Within DFT-HSE06, a random alloy of CuIn0.375B0.625Se2 [I-42d] is found to have a calculated Eg bowing factor of 2.02 eV. Within DFT-r2SCAN, LaPd4Al6 [P-6m2] is found to have a lowest plasmon energy of 14.16 eV. Within r2SCAN+SOC, orthorhombic LiNiPt₂ [Cmmm] is found to have an orbital moment μL of Ni for spins parallel to the c axis of 0.011 Bohr magnetons and a m_orb(Ni) for M ∥ a of 0.030 Bohr magnetons. Within DFT-r2SCAN, the 197Au Mössbauer resonance in monoclinic Ca₃AuSn₃ [C2/m] is found to have an Au Mössbauer ΔEQ of 1.90 mm/s, an Au-site Vzz of 17.8 ×10²¹ V/m² and an EFG asymmetry (Au) of 0.21. The 197Au Mössbauer resonance in tetragonal ZrNi₂Au [I-4m2] was studied in DFT-r2SCAN, where its Au Mössbauer ΔEQ equals -0.05 mm/s, its Au-site Vzz equals -0.46 ×10²¹ V/m² and its EFG asymmetry (Au) equals 0.00. Within r2SCAN with HSE06 band edges, a Cl atom occupying an O lattice site in rhombohedral CaSnO₃ [R-3] (growth conditions most conducive to defect formation) (remark: further charges may be stable) is found to have a formation energy E_f of the defect with charge +1 for a Fermi level at the top of the valence band of -1.22 eV. Within r2SCAN+SOC, electrons in ThP2O7 [Pa-3] (remark: The electrons are so heavy that they may hop rather than move in bands, which the calculation assumes) is found to have a peak relaxation-time-normalized power factor at 300 K of 0.21 ×10¹⁰ W/(m K² s) and a peak relaxation-time-normalized power factor at 600 K of 0.30 ×10¹⁰ W/(m K² s). hexagonal NbCoRu [P6₃/mmc] was studied in r2SCAN+SOC, where its MAE per unit volume equals -0.72 MJ/m³ and its anisotropy energy E_ani equals -0.18 meV per magnetic atom. Within r2SCAN0, tetragonal Ti₂Ag [I4/mmm] is found to have a formation energy per atom of 0.03 eV/atom. In experiments on it, the formation enthalpy is -6.901 kJ/mol (powder, direct synthesis calorimetry). Within r2SCAN+rVV10, the 197Au Mössbauer resonance in triclinic AuPI₃ [P-1] is found to have an Au Mössbauer ΔEQ of 2.12 mm/s, an Au-site Vzz of 19.4 ×10²¹ V/m² and an EFG asymmetry (Au) of 0.44. cubic ZnBe₃Se₄ [P-43m] was studied in DFT-r2SCAN (remark: signs depend on the cell's orientation), where its bare electronic contribution to r41 equals -0.76 pm/V. Within DFT-r2SCAN, orthorhombic La₄AuN₂ [Cmcm] is found to have a net magnetic moment μ of 0.00 μ_B/atom.